We ran HSE06 hybrid DFT on hexagonal La2GaAl2Ge in P-6m2 (+1% biaxial strain in the (0001) plane) (remark: without LO-TO splitting) and found that its highest-frequency Γ mode without LO–TO splitting is 340 cm⁻¹.

When HfZrSe2Te2 in P-3m1 (+0.5% biaxial strain in the (0001) plane) is calculated with rVV10 (remark: without LO-TO splitting), the highest-frequency Γ mode without LO–TO splitting is 214 cm⁻¹.

We ran EAM (force field) on tetragonal NiPt5Fe2 in I4/mmm (-1.2% biaxial strain in the (001) plane) (remark: without LO-TO splitting) and found that its highest-frequency Γ mode without LO–TO splitting is 221 cm⁻¹.

When hexagonal CaO (calcium oxide) in P63/mmc is calculated with DFT-LDA (remark: without LO-TO splitting), the highest-frequency Γ mode without LO–TO splitting is 538 cm⁻¹. In experiments on CaO (Fm-3m), the highest zone-centre phonon is 311 cm⁻¹.

We ran r²SCAN+D3(BJ) on monoclinic ZrPt2Se5Te in Cm (remark: without LO-TO splitting) and found that its highest-frequency Γ mode without LO–TO splitting is 265 cm⁻¹.

We ran optPBE-vdW on trigonal Sn3GeS2Se6 in P3m1 (remark: without LO-TO splitting) and found that its highest-frequency Γ mode without LO–TO splitting is 307 cm⁻¹.

We ran DFT (PBEsol) on trigonal LaInSi2 in P-3m1 (-3% biaxial strain in the (11-20) plane) (remark: without LO-TO splitting) and found that its highest-frequency Γ mode without LO–TO splitting is 339 cm⁻¹.

When monoclinic HfSnS3Se in Pm (on the lattice of TiSnS3Se) is calculated with r²SCAN+D3(BJ) (remark: without LO-TO splitting), the highest-frequency Γ mode without LO–TO splitting is 343 cm⁻¹.

We ran BLYP on rhombohedral AgSbF6 (silver hexafluoroantimonate) in R-3 (remark: without LO-TO splitting) and found that its highest-frequency Γ mode without LO–TO splitting is 550 cm⁻¹.

We ran PET-OMat-S (machine-learned potential) on cubic LaFeF6 in Fm-3m (-1.6% biaxial strain in the (110) plane) (remark: without LO-TO splitting) and found that its highest-frequency Γ mode without LO–TO splitting is 594 cm⁻¹.

When tetragonal TiNbRu2 in P4/mmm (+1.2% shear strain between [100] and [001]) is calculated with HSE12 (remark: without LO-TO splitting), the highest-frequency Γ mode without LO–TO splitting is 275 cm⁻¹.

When trigonal NiCu2 in P-3m1 (+2.25% uniaxial strain along [11-20], other dimensions held) is calculated with HSE06 hybrid DFT (remark: without LO-TO splitting), the highest-frequency Γ mode without LO–TO splitting is 242 cm⁻¹.

We ran DFT (PBEsol) on triclinic Ag2ZnGeTe2Se2 in P1 (remark: without LO-TO splitting) and found that its highest-frequency Γ mode without LO–TO splitting is 244 cm⁻¹.

When orthorhombic YZn3Cu2 in Cmmm is calculated with HSE06 hybrid DFT (remark: without LO-TO splitting), the highest-frequency Γ mode without LO–TO splitting is 241 cm⁻¹.

We ran optB88-vdW on tetragonal Y2CuAgC in P4/mmm (remark: without LO-TO splitting) and found that its highest-frequency Γ mode without LO–TO splitting is 655 cm⁻¹.

We ran DFT (PBEsol) on trigonal BaSrAl2Ga2O8 in P-3 (remark: without LO-TO splitting) and found that its highest-frequency Γ mode without LO–TO splitting is 893 cm⁻¹.

When monoclinic Ti2Pt3 in C2/m is calculated with MACE-MPA-0 (machine-learned potential) (remark: without LO-TO splitting), the highest-frequency Γ mode without LO–TO splitting is 243 cm⁻¹.

When tetragonal Pd7In in I4/mmm is calculated with PET-OMAD-S (machine-learned potential) (remark: without LO-TO splitting), the highest-frequency Γ mode without LO–TO splitting is 220 cm⁻¹.

When Au2As in Fm-3m is calculated with HSE12 (remark: without LO-TO splitting), the highest-frequency Γ mode without LO–TO splitting is 106 cm⁻¹.

When tetragonal La3O4Br in P4/mmm (on the lattice of Ac3O4Br) is calculated with r2SCAN meta-GGA (remark: without LO-TO splitting), the highest-frequency Γ mode without LO–TO splitting is 490 cm⁻¹.

We ran HSE06 hybrid DFT on hexagonal Ti3Ir2CoAl3 in P-62m (remark: without LO-TO splitting) and found that its highest-frequency Γ mode without LO–TO splitting is 395 cm⁻¹.

When orthorhombic Rb2AuCl in Cmcm (+1.2% uniaxial strain along [010]) is calculated with r2SCAN meta-GGA (remark: without LO-TO splitting), the highest-frequency Γ mode without LO–TO splitting is 143 cm⁻¹.

When tetragonal SnTiGe2Te2 in P4mm (+2.4% uniaxial strain along [001], other dimensions held) is calculated with DFT (PBEsol) (remark: without LO-TO splitting), the highest-frequency Γ mode without LO–TO splitting is 204 cm⁻¹.

When monoclinic ordered AuBr1.5Cl0.5 in Pm (at 8 GPa) is calculated with rVV10 (remark: without LO-TO splitting), the highest-frequency Γ mode without LO–TO splitting is 242 cm⁻¹.